Calculated properties

Crystal  Space group  Theory  Mean atomic volume [A^3/atom]  observed
tetragonal Na5Cm4Si4O17  I-4  r²SCAN  12.7  -
ScMo2  P63/mmc  r²SCAN  18.1  -
LiPmTe2  R-3m  r2SCAN+rVV10  29.7  -
orthorhombic Cs4Ag2AsP  Amm2  r2SCAN+rVV10  34.7  -
hexagonal BaHg2  P6/mmm  r²SCAN  32.2  -
MgMnV4O12  C2  r2SCAN+U  13.8  -
orthorhombic Pd2AuIn  Pmma  r²SCAN  16.7  -
monoclinic KLaTiS4  P21/m  r2SCAN+rVV10  26.6  -
trigonal InSnTe3  P-31m  r2SCAN+rVV10  34.4  -
tetragonal LaMgCo2Ge2  P4mm  r²SCAN  18.6  -
tetragonal PdS  P42/mmc  r²SCAN  18.9  PdS (P42/m): volume 17.08 Å³/atom (diffraction)
monoclinic RuOF2  P21  r²SCAN  11.4  -
rhombohedral K4CdCl6  R-3c  r2SCAN+rVV10  27.8  volume 28.41 Å³/atom (diffraction)
K2SrMnF6  P21/c  r2SCAN+U  16.7  -
LaAg2  Imma  r²SCAN  24.4  -
monoclinic C8H6Br2O2  P21/c  r2SCAN+rVV10  11.9  -
tetragonal Ti4CoRh  P4/mmm  r²SCAN  14.8  -
tetragonal LaYCu2Bi4  P4mm  r2SCAN+rVV10  25.3  -
monoclinic Ba4GaO  P21/m  r²SCAN  40.7  -
Mg2Pd3P2  C2/m  r²SCAN  15.8  -
YIrGe  P4/nmm  r²SCAN  19.6  -
triclinic KAuF5  P-1  r²SCAN  16.5  -
K2SbClF6  P1  r²SCAN  20.3  -
Y2Pd15Ag2  R-3m  r²SCAN  16.9  -